| Compound | Space group | Case | Functional | Remark | Mean atomic volume [Å3/atom] | lab value |
|---|---|---|---|---|---|---|
| SrW2S6 | C2/m, #12 | - | GGA-PBEsol | - | 23 | - |
| MgHF | Pmn21, #31 | - | vdW-DF-C09 | - | 11 | - |
| Ag2CuAsSe4 | Aem2, #39 | - | PET-MAD-S 1.6 (machine-learned potential) | - | 24 | - |
| ordered InP0.375Sb0.625 | Cm, #8 | Cm ordered phase, 42% dissimilar pairs | GGA-PBEsol | - | 31 | - |
| Hf3Ga2 | P4/mbm, #127 | - | r2SCAN+SOC | - | 19 | - |
| SrTiO3 | I4/m, #87 | - | GGA-PBEsol | - | 14 | SrTiO3 (Pm-3m): volume = 11.91 Å³/atom (diffraction) |
| Rh5PtAl6 | Cmmm | - | r2SCAN+rVV10 | - | 13 | - |
| ordered In1.5Al0.5NSb | Cm, #8 | - | PET-MAD-S 1.6 (machine-learned potential) | - | 22 | - |
| Nb3Ir2 | P4/mmm | - | r²SCAN | - | 16 | - |
| HfTaTi2O8 | C2/m, #12 | +4.5% (001) biaxial strain | r²SCAN | - | 12 | - |
| KAl6 | Pm-3m, #221 | - | r²SCAN | - | 35 | - |
| Ta2NbW2Si4 | C2/m, #12 | - | r²SCAN | - | 16 | - |
| AgZnNbO4 | C2 | C2 order | GGA-PBEsol | - | 12 | - |
| BaGeTeO6 | P-6c2 | - | GGA-PBEsol | - | 15 | - |
| Nb2MoO8 | Cmm2 | +2% biaxial strain in the (001) plane | PET-OMAD-S (machine-learned potential) | - | 14 | - |
| Se | C2/c, #15 | - | r2SCAN+D3(BJ) | - | 29 | Se (P21/c): volume = 29.81 Å³/atom (299 K, diffraction) |
| HfTaNb2O8 | C2/m, #12 | - | PET-OMat-S (machine-learned potential) | - | 12 | - |
| CdMg7S6Se2 | P3m1 | - | SevenNet-0 (machine-learned potential) | - | 24 | - |
| α-TeO2 | - | [001] axis strained uniaxially by -2% | GGA-PBEsol | - | 14 | unstrained TeO2 (P41212): volume = 14.66 Å³/atom (diffraction) |
| Ga3TeSe2 | C2/m, #12 | - | rev-vdW-DF2 | - | 27 | - |
| RaCr2Bi2 | I4/mmm | - | GGA-PBEsol | - | 28 | - |
| Nb2TiWC4 | P3m1, #156 | - | HSEsol+SOC | - | 12 | - |
| ordered Cd0.4Hg0.6S0.4Te0.6 | Imm2, #44 | external pressure of 6 GPa | PET-OMAD-S (machine-learned potential) | - | 22 | - |
| PuIn2 | Cmmm, #65 | +0.75% (100) biaxial strain | PET-OMat-S (machine-learned potential) | not the ground state | 26 | - |
| Pt2Cu3Al5 | P4/mmm, #123 | [110] axis strained uniaxially by +3.6% | r²SCAN | - | 14 | - |
| Ti3Au3Zn3Al2Ga | P-1, #2 | - | PET-OMat-S (machine-learned potential) | - | 16 | - |
| ordered Ba0.25Sr0.75Se0.25Te0.75 | Amm2, #38 | -1% (010) biaxial strain | PET-OMAD-S (machine-learned potential) | - | 35 | - |
| Ti6O | P-31m | - | PET-MAD-S 1.6 (machine-learned potential) | - | 15 | volume = 15.43 Å³/atom (diffraction) |
| Ruddlesden-Popper Sr2SnO4 | I4/mmm, #139 | external pressure of 3 GPa | GGA-PBEsol | - | 14 | - |
| Mg2RuH6 | Fm-3m | at 3 GPa | r²SCAN | - | 8 | - |
| LiLuNiPb | F-43m, #216 | - | HSE | - | 17 | - |
| Ba2CdIn7 | P-4m2, #115 | - | GGA-PBEsol | - | 29 | - |